PET-OMAD-S (machine-learned potential) gives an ultrathin sheet of HfZrTiSe$_6$ (+1.2% biaxial strain in its plane) a total energy per atom referenced to zero strain of 2.221 meV/atom and an average in-plane stress (tensile positive) of 0.768 N/m. HSEsol predicts that Ge$_2$Sc$_2$Te$_5$ (space group P$\bar{3}$m1, no. 164) (+2.4% biaxial strain in the (0001) plane, other dimensions held) has a calculated direct band gap of 1.189 eV. MACE-MPA-0 (machine-learned potential) predicts that Cu$_4$CoPtNi$_2$ (space group P4/mmm, no. 123) has a single-crystal elastic constant C44 of 99.45 GPa. rigid-ion Morse (force field) predicts that Mg$_4$SnSiO$_8$ (space group F$\bar{4}$3m, no. 216) (remark: without LO-TO splitting) has a maximum zone-center phonon frequency (no LO-TO splitting) of 894 cm^-1. PBEsol predicts that GaAlO$_3$ (space group P2$_1$, no. 4) has an a-axis length of 5.614 Å, a cell length b of 5.009 Å, a cell length c of 5.672 Å, a mass per unit volume of 3.462 g/cm³, an average nearest-neighbor distance of 1.747 Å and a conventional unit cell angle β of 119.5 deg. LDA gives Ta$_2$Nb$_3$C$_5$ (space group R$\bar{3}$m, no. 166) (on the lattice of Ta2Nb3N5) a mean density of states in a window of roughly ±0.2 eV centred on E$_F$ of 0.341 states/eV per atom. MACE-MPA-0 (machine-learned potential) gives Pb$_3$Zn$_3$S$_5$Se (space group P3m1, no. 156) a ΔH$_f$ of -0.5 eV per atom. LDA gives Mo$_4$As$_3$P (space group C2, no. 5) an a-axis length of 4.635 Å, a cell length b of 11.35 Å, a cell length c of 4.635 Å, a mass per unit volume of 8.713 g/cm³, an average nearest-neighbor distance of 2.474 Å and a conventional unit cell angle β of 90.24 deg. LDA gives an ultrathin sheet of Cr$_3$Se$_4$ (+1% uniaxial strain along a shortest lattice vector) a vacuum work function of 5.2 eV. SevenNet-l3i5 (machine-learned potential) predicts that Zn$_2$HfGeO$_6$ (space group R3, no. 146) has an isotropic shear modulus μ (Hill approximation) of 82.34 GPa, a Young's modulus E in the Hill approximation of 215.8 GPa, a single-crystal elastic constant C11 of 330.9 GPa, a single-crystal elastic constant C12 of 154.6 GPa, a single-crystal elastic constant C13 of 125.2 GPa and a single-crystal elastic constant C33 of 258.2 GPa. PBE gives TiMoCoAl (space group Pmmm, no. 47) (-3% biaxial strain in the (010) plane) a maximum first-shell bond length around cobalt of 3.109 Å and a (010) out-of-plane strain of 2.909 %. Experiment gives TiCu (P4/nmm) a formation enthalpy of -22.25 kJ/mol (calorimetry). r2SCAN predicts that TiCu (space group P4/mmm, no. 123) (remark: doubtful: it includes the strain energy of another functional's geometry) has a ΔH$_f$ of -0.1 eV per atom.